Simulation summary

InSSb3Te5 [Cm]; optB88-vdW; formation energy from the elements -0.20 eV atom⁻¹
O3SnZr [P4mm], uniaxially strained by +1% along [110]; MACE-MPA-0+D3(BJ) (machine-learned potential); energy difference ΔE with respect to the unstrained lattice 0.575 meV atom⁻¹; uniaxial stress σ (positive in tension) 1.247 GPa
BiF6Ru [R-3]; LDA; N(E) within ~0.2 eV of EF 0.885 states/eV per atom; degree of spin polarisation around EF -99.48 %; max. atomic spin moment ms 0.790 Bohr magnetons
w-AlN, +3.38% shear deformation between [11-20] and [1-100]; HISS; calculated smallest direct gap 6.758 eV; hole conductivity effective mass (directional harmonic mean) 0.699 m₀; energy difference ΔE with respect to the unstrained lattice 5.183 meV atom⁻¹; stress in shear 4.796 GPa [measured: unstrained AlN (wurtzite, P63mc): band gap = 5.9 eV (300 K)]
A7 P [R-3m], uniaxially strained by -1% along [1-100]; r²SCAN+D3(BJ); V/N 15.4 Å³ per atom [measured: unstrained P (Cmce): volume = 19.03 Å³/atom (293 K, diffraction)]
Mn6SiV5 [Cmmm]; PBEsol; net magnetic moment μ 0.06 μB per atom
Co3IrTaW [R3m]; HSE06; calculated bandgap energy 0.00 eV
C3H5N9 [P-1]; PET-OMat-S+D3(BJ) (machine-learned potential); V/N 9.9 Å³ per atom [measured: volume = 9.92 Å³/atom (150 K, diffraction)]